Computed values

Within MACE-MPA-0+D3(BJ) (machine-learned potential), AlSbSiS (P3m1) is found to have a VRH shear modulus G of 12.35 GPa, an E_Hill of 32.92 GPa, an elastic stiffness coefficient c11 of 73.21 GPa, an elastic stiffness coefficient c12 of 24.89 GPa, an elastic stiffness coefficient c13 of 23.31 GPa and an elastic stiffness coefficient c33 of 32.15 GPa. CaZrHf₂O₇ (C2) was studied in PBEsol, where its mean atomic volume equals 15.2 Å3/atom. Within PBEsol, Ba₂SrZn (P4mm) is found to have a mean ρ0 × λ over crystal directions of 17.75 10⁻¹⁶ Ω m², a basal-plane ρλ of 16.25 10⁻¹⁶ Ω m², a ρλ along the c-axis of 21.78 10⁻¹⁶ Ω m², a ν (Hill average) of 0.205, a speed of sound (longitudinal, polycrystalline) of 2.565 km s⁻¹ and a polycrystalline shear wave velocity of 1.563 km s⁻¹. Within optB88-vdW, cubic MgO₂ (-1.5% biaxial (001) strain at constant perpendicular cell length) is found to have a strain-induced change in total energy of 3.881 meV/atom and a mean in-plane stress σ∥ (positive = tensile) of -5.106 GPa. beta-cristobalite-type GeO₂ (I4̄2d) (under uniaxial strain of -1.2% in the [001] direction) was studied in PBEsol+D3, where its theoretical lowest direct band-gap energy E_dir equals 4.138 eV. When unstrained GeO2 (rutile, P42/mnm) is measured, the band gap is 4.68 eV (10 K, optical absorption). Within PBEsol, MgAgAs-type LuNiSb is found to have a lowest Γ-point phonon frequency excluding acoustic modes (imaginary reported as negative) of 161.8 cm⁻¹, a lattice thermal conductivity (κxx + κyy + κzz)/3 at 300 K of 12.21 W m-1 K-1 and an average κL at 300 K (isotopically pure) of 12.41 W m-1 K-1. Measurements on it find a thermal conductivity of 5.9 W/(m K) (polycrystal, 300 K, less the electrons' part, laser flash). Mo₄C (I4₁/amd) was studied in r2SCAN, where its theoretical energy gap equals 0.00 eV. Within r2SCAN, Co3In2Ge (Cmmm) is found to have a mean atomic volume of 13.9 Å3/atom.